Be₂STe (I4̄2d) by SCAN0 -> calculated electronic band gap 3.83 eV
YHCl₂ (P6₃/mmc) by LDA (VWN) -> calculated electronic band gap 3.86 eV
CN6O (Pnma) by LDA -> calculated electronic band gap 3.42 eV
VWMoPd (P4mm), P4mm order with 29% unlike pairs by HISS -> calculated electronic band gap 0.00 eV
Pb₃ZnTaNbO₉ (P3m1) by r2SCAN -> calculated electronic band gap 3.45 eV
NbCoCu4 (F-43m), +1.5% biaxial strain in the (001) plane by PBEsol -> calculated electronic band gap 0.00 eV
Ca₂VO₄ (Pbam), spins alternating (010) planes by sX-LDA -> calculated electronic band gap 3.80 eV
rhombohedral BiFeO3 (R3c) by r2SCAN+rVV10 -> calculated electronic band gap 1.89 eV
C₆H₁₀Se₆ (C2), at 6 GPa by HSE06+D3(BJ) -> calculated electronic band gap 1.56 eV
rock-salt GaTe (Fm-3m), at 4 GPa by HISS -> calculated electronic band gap 0.00 eV; vs observed: GaTe (monoclinic layered, C2/m) at ambient pressure: band gap 1.66 eV (photoluminescence)
C₃₁H₁₉N₃ (Cc), at 4.5 GPa by rVV10 -> calculated electronic band gap 1.98 eV
CaCoGe (P4/nmm), at 9 GPa by HSE12s -> calculated electronic band gap 0.00 eV